DFT results

cubic perovskite barium stannate
functional: a fit to the RPA's screening (on r²SCAN's bands)
inverse range of the screening: 1.43 Å⁻¹

(11-20) MgSi$_{10}$C$_{10}$ surface (space group R3m)
functional: r2SCAN meta-GGA
ionization energy: 5.14 eV

Rb3Ca2VW2O12 (space group C2/c)
functional: r2SCAN meta-GGA
density: 4.18 g/cm³
energy above competing phases: 29 meV/atom
cohesive energy: 5.71 eV/atom

MnB4 (space group Immm), (110) surface
functional: r2SCAN meta-GGA
surface energy: 2.13 J/m2

(0001) Rb$_4$Pt$_3$S$_5$ surface (space group P6$_3$/mcm)
functional: r2SCAN meta-GGA
surface energy: 0.16 J/m2

Be$_2$Ga$_4$Sn$_2$SiO$_{14}$ (space group P1)
functional: MPB, on r²SCAN with the gap of HSE06
shortest wavelength at which a waveguide's dispersion is anomalous: 561 nm

Cu$_2$WO$_4$ (space group I4$_1$/a)
functional: r2SCAN meta-GGA
volume: 20.8 Å³/atom
measured: Cu2WO4 (P1): volume = 12.58 Å³/atom (diffraction)

L10 CoPt (space group P4/mmm)
functional: r2SCAN meta-GGA
net magnetic moment: 1.23 μB/atom
measured: net moment = 1.2 μB/atom

Cu$_4$B$_9$Se$_9$ (space group P-1), temperature: 300
functional: Boltzmann equation in PET-MAD, on a structure that the potential relaxed and DFT didn't
share of the lattice thermal conductivity that is tunnelling between modes at 300 K by the Boltzmann equation in a learned potential: 51.14 %
share of the heat-carrying phonons' scattering that is by four-phonon collisions at 300 K by the Boltzmann equation in a learned potential: 15.2 %
free path beyond which half of the heat is carried at 300 K by the Boltzmann equation in a learned potential: 8.2 nm
lattice thermal conductivity along a at 300 K by the Boltzmann equation in a learned potential: 0.44 W/(m K)
lattice thermal conductivity along b at 300 K by the Boltzmann equation in a learned potential: 0.50 W/(m K)
lattice thermal conductivity along c at 300 K by the Boltzmann equation in a learned potential: 0.55 W/(m K)

BaTaO$_3$ (space group Pm-3m), spin-orbit: if heavy
functional: the Boltzmann equation for a metal (r²SCAN, scaled by Ziman's formula, with PBEsol's spin-orbit correction)
phonon-limited resistivity at 77 K by Ziman's formula: 0.74 μΩ cm

SiP (space group P63/mmc), carriers: holes
functional: PBEsol, with HSE06's band energies
hole mobility from full matrix elements, along the best axis: 220 cm²/(V s)
hole mobility in the basal plane, where the crystal is tetragonal, trigonal or hexagonal: 35 cm²/(V s)
hole mobility along c, where the crystal is tetragonal, trigonal or hexagonal: 220 cm²/(V s)
weighted hole mobility, the mobility times the density-of-states mass to the power 3/2: 180 cm²/(V s)
momentum relaxation time of holes: 28 fs
size of the Seebeck coefficient with 10¹⁸ holes per cm³, by that model: 480 μV/K

CdZn$_3$(CN$_2$)$_4$ (space group C222)
functional: r²SCAN+rVV10
formation energy: -0.11 eV/atom

AuInGeTe4 (space group I-4)
functional: HSE06 hybrid DFT
computed band gap: 1.00 eV

Sc$_2$BeSi$_3$ (space group P6/mmm)
functional: r2SCAN meta-GGA
computed band gap: 0.00 eV

MnPtGa (space group F-43m)
functional: r2SCAN meta-GGA
net magnetic moment: 0.00 μB/atom
measured: saturation moment per atom = 1.06 μB (C1_b half-Heusler)

GeOsS (space group P2$_1$2$_1$2$_1$), carriers: electrons
functional: HSE06 with spin-orbit coupling where it matters, at 300 K
density-of-states mass of the electrons in HSE06: 1.62 mₑ